crystal	symmetry	case	theory	result	expt.
Fe1 Ni3	P4/nmm	-	PBEsol+SOC	density of states N(E) averaged over approximately E_F ± 0.4 eV 1.319 states/eV per atom; maximum local spin moment 2.507 μ_B; magnitude of the largest atomic orbital magnetic moment 0.056 μ_B	Fe1 Ni3 (phase not stated): ordered moment 2.97 μB (for Fe, ordered alloy, order about 0.9 assumed, neutron diffraction)
Cu2 O2 Se2 Sr2 Zn1(100) slab	I4/mmm	4.0 Å film	hybrid DFT (HSE06)	calculated minimum vertical band gap 1.071 eV	bulk Cu2 O2 Se2 Sr2 Zn1 (I4/mmm): band gap 2.16 eV (powder, diffuse reflectance)
Hg1 Pb1 Se6 Sn4	C2/m	-	BEEF-vdW	density of states N(E) averaged over approximately E_F ± 0.4 eV 0.250 states/eV per atom	-
Nb3 Te1	Pm-3n	-	vdW-DF3-opt2	density of states N(E) averaged over approximately E_F ± 0.4 eV 0.530 states/eV per atom	-
Br4 Cl2 Cs2 K1 Mo1	I4/mmm	-	DFT (PBEsol)	magnetic moment per atom 0.30 μB per atom	-
Zr3US4Se4	Pm	-	DFT (r2SCAN)	volume per atom 20.1 Å³/atom	-
Co1 Hf1 Mn1 Nb1(110) slab	F-43m	6.5 Å film	TASK	magnetic moment per atom 0.68 μB per atom	-
Cd1 P1 Sb1	C2	-	DFT (r2SCAN)	volume per atom 26.9 Å³/atom	-
Ru4NiAl2Ge3	Cm	-	HSE12	calculated band-gap energy 0.00 eV	-
Ag2 Ca1 Zn2	I4/mmm	neutral Ca vacancy, 25-atom cell, from the pure elements	DFT (PBEsol)	formation energy E_f 2.88 eV	-
Mo2 Ti3	R-3m	-	MACE-MPA-0 (machine-learned potential)	volume per atom 16.2 Å³/atom	-
Pt1 S5 Se1 Sn2	Cm	two-dimensional crystal, 1 layer	revTPSS	calculated band-gap energy 1.57 eV	-